TaNbN(100) slab in P4/nmm, film 6.2 angstroms in thickness
functional: DFT (PBEsol)
electronic DOS in a window of about ±0.2 eV centered on the Fermi energy: 0.810 states/eV per atom

Zn₂SeTe in P3m1
functional: DFT (PBE)
volume per atom: 27 Å^3/atom

Au₃CuSn₄ in C2/m
functional: MACE-MPA-0 (machine-learned potential)
remark: without LO-TO splitting
highest phonon wavenumber at q = 0 (without LO–TO splitting): 179 cm-1

Sc₂InAlN₄(010) slab in C2/m, film 4.8 angstroms in thickness
functional: DFT (PBE)
average nearest-neighbour interatomic distance: 2.032 Å
film thickness measured between the outermost atomic centers: 3.200 Å
shortest interatomic contact: 1.869 Å

SiO₂, (001)-oriented slab, thickness ≈ 9 Å, S substituted for the outermost O
functional: PBE0@PBE
CBM depth below vacuum: 3.3 eV

BN in P6̄m2, 2D sheet, 3-layer-thick film
functional: GLLB-SC
computed electronic band gap: 7.4 eV
experiment: BN (P-6m2): optical gap = 6.15 eV (nanostructure, 1 layer, 4 K, deep-UV reflectance contrast)

InGa₄Sb₅(112̄0) slab in R3m, film 6.7 angstroms in thickness
functional: DFT (PBE)
IP: 4.6 eV

YSc₅N₆ in P2/m
functional: DFT (PBEsol)
computed highest occupied to lowest unoccupied eigenvalue gap: 0.000 eV

C1b MnPtSb(110) slab, film 4.3 angstroms in thickness
functional: DFT (PBEsol)
magnetic moment: 1.4 μB/atom

CdSnSb₂, (112̄0)-oriented slab, film thickness ~7 Å, plane indexed on the ordered lattice
functional: PBE+D3(BJ)
computed electronic band gap: 0.0 eV

Ru₂GaP in P2₁
functional: DFT (PBE)
remark: doubtful
GH: 82.14 GPa
Young's modulus (Voigt–Reuss–Hill average): 213.0 GPa
Poisson's ratio (Voigt–Reuss–Hill average): 0.296
polycrystalline longitudinal sound velocity: 5.617 km/s
polycrystalline transverse sound velocity: 3.022 km/s
Debye temperature from elastic constants: 417.0 K

TiPtSTe3 in Pm, sheet, 2 layers
functional: r²SCAN+rVV10
electronic DOS in a window of about ±0.2 eV centered on the Fermi energy: 0.184 states/eV per atom

Pb₂MoWO₈ in I4̄
functional: DFT (PBE)
polycrystalline transverse sound velocity: 1.809 km/s
Debye temperature from elastic constants: 241.9 K

gamma-Si₃N₄
functional: MACE-MPA-0 (machine-learned potential)
volume per atom: 9 Å^3/atom
experiment: Si3N4 (P63/m): volume = 10.39 Å³/atom (150 K, diffraction)

Na3CaYSe4 in P-43m, Pb substituting for Y, 1 in 4
functional: PET-OMat-S+D3(BJ) (machine-learned potential)
substitutional energy: 3.8 eV

romarchite (SnO), Al_Sn, site fraction 1/16
functional: PBE+D3(BJ)
substitutional energy: -1.2 eV